{"compound": "intermetallic Nb₂Pd", "space_group": "Fmmm", "method": "OFR2", "volume [Å³/atom]": 16}
{"compound": "Mg2LuAg", "space_group": "F-43m", "system": "on the lattice of Mg2LaAg", "method": "PBEsol", "density of states within about 0.2 eV of the Fermi level [states/eV per atom]": 0.689, "mean Fermi velocity [10⁵ m/s]": 5.284, "Drude plasma energy (mean over directions) [eV]": 4.914, "resistivity times mean free path, ρλ (mean over directions) [10⁻¹⁶ Ω m²]": 12.90}
{"compound": "intermetallic PtCu₂Al", "space_group": "Pmm2", "method": "PET-OMat-S (machine-learned potential)", "volume [Å³/atom]": 13}
{"compound": "Heusler Co₂MnGa", "space_group": "Fm-3m", "method": "r2SCAN", "density of states within about 0.2 eV of the Fermi level [states/eV per atom]": 0.670, "mean Fermi velocity [10⁵ m/s]": 2.279, "spin polarisation near the Fermi level [%]": 15.96, "largest spin moment on one atom [μB]": 3.003, "measured": "ordered moment = 3 μB (L21, for Mn)"}
{"compound": "Tl2Ga2S3Te", "space_group": "P3m1", "system": "at 1.5 GPa", "method": "rVV10", "remark": "without LO-TO splitting", "highest zone-center phonon [cm-1]": 262}
{"compound": "intermetallic ScAlGa", "space_group": "Cmcm", "method": "r2SCAN", "calculated band gap [eV]": 0.0}
{"compound": "intermetallic MgZrRhIn", "space_group": "F-43m", "method": "LDA", "elastic constant C44 [GPa]": 52.47, "Poisson's ratio (Hill average)": 0.387, "longitudinal speed of sound in a polycrystal [km/s]": 4.649, "transverse speed of sound in a polycrystal [km/s]": 1.994, "elastic Debye temperature [K]": 257.1}
{"compound": "intermetallic MnCo₃Ga₄", "space_group": "P4/mmm", "system": "uniaxial strain ∥ [001]: +3%", "method": "PET-OMat-S (machine-learned potential)", "remark": "doubtful: it relaxed to a cell whose proportions differ from the given one's by over 8%", "volume [Å³/atom]": 12}
{"compound": "CuGaSnTe₄ (copper gallium tin telluride)", "space_group": "I-4", "system": "cell parameters taken from CuAlSnTe₄", "method": "HSE06", "lowest optical phonon at the zone centre (negative if imaginary) [cm⁻¹]": 53.51}
{"compound": "intermetallic TiNbMoCu₅", "space_group": "P4/mmm", "method": "r2SCAN", "density of states within about 0.2 eV of the Fermi level [states/eV per atom]": 0.783}
{"compound": "ringwoodite (dimagnesium silicate)", "method": "CAM-B3LYP", "calculated band gap [eV]": 10.4, "measured": "Mg2SiO4 (forsterite, Pnma): optical gap = 7.5 eV (single crystal, onset of absorption, possibly excitonic, band gap may be higher, optical transmission)"}
{"compound": "WPd2Ag", "space_group": "P4/mmm", "system": "+1.5% biaxial strain in the (001) plane, other dimensions held", "method": "TPSS", "density of states within about 0.2 eV of the Fermi level [states/eV per atom]": 0.473, "mean Fermi velocity [10⁵ m/s]": 5.490}
{"compound": "Cu3VS3Se", "space_group": "R3m", "system": "-0.75% uniaxial strain along [11-20]", "method": "r2SCAN", "energy relative to the unstrained cell [meV/atom]": 0.210, "uniaxial stress, positive in tension [GPa]": -0.451}
{"compound": "10H-carborundum", "space_group": "P3m1", "system": "uniaxial strain ∥ [0001]: -0.5%", "method": "r2SCAN", "remark": "without LO-TO splitting", "highest zone-center phonon [cm-1]": 973, "measured": "unstrained SiC (3C (zinc blende), F-43m): highest zone-centre phonon = 797.5 cm⁻¹ (292 K, FTIR reflectance)"}
{"compound": "intermetallic CaMnSn", "space_group": "P4/nmm", "method": "optB88-vdW", "largest spin moment on one atom [μB]": 3.603}
{"compound": "KRbLaYTe₄", "space_group": "P2/m", "method": "PBEsol", "formation energy [eV/atom]": -1.4}
{"compound": "AgZnAsS4", "space_group": "I-4", "method": "SevenNet-l3i5 (machine-learned potential)", "formation energy [eV/atom]": -0.2}
{"compound": "YGaN₂ (yttrium gallium nitride)", "space_group": "P-4m2", "method": "PBEsol", "lowest optical phonon at the zone centre (negative if imaginary) [cm⁻¹]": 161.8, "mean electronic relative permittivity": 7.180, "long-wavelength refractive index (mean over directions)": 2.679}
{"compound": "Sc₂AlN₃ (scandium aluminum nitride)", "space_group": "Immm", "method": "PET-OMat-S (machine-learned potential)", "volume [Å³/atom]": 11}
{"compound": "MgCuSi (magnesium copper silicide)", "space_group": "P4/nmm", "method": "HSE06", "formation energy [eV/atom]": -0.1}
{"compound": "MnSnF₆ (manganese tin fluoride)", "space_group": "P-1", "method": "r2SCAN+rVV10", "remark": "not the ground state; doubtful: it relaxed to a cell whose proportions differ from the given one's by over 8%", "volume [Å³/atom]": 14, "measured": "MnSnF6 (R-3): volume = 14.93 Å³/atom (diffraction)"}
{"compound": "BaZrSi₂O₇", "space_group": "C2", "method": "BLYP", "remark": "doubtful: it includes the strain energy of another functional's geometry", "formation energy [eV/atom]": -3.1}
{"compound": "Mg₂HfO₄ (magnesium hafnium oxide)", "space_group": "C2/m", "method": "PBEsol", "volume [Å³/atom]": 13}
{"compound": "intermetallic TiRh₄Zn₂Mg", "space_group": "P4/mmm", "method": "r2SCAN", "density [g/cm³]": 9.206, "mean distance to the nearest neighbour [Å]": 2.613, "lattice constant a [Å]": 4.272, "lattice constant c [Å]": 6.074, "mean distance from the Mg site to its 8 nearest neighbours [Å]": 2.637}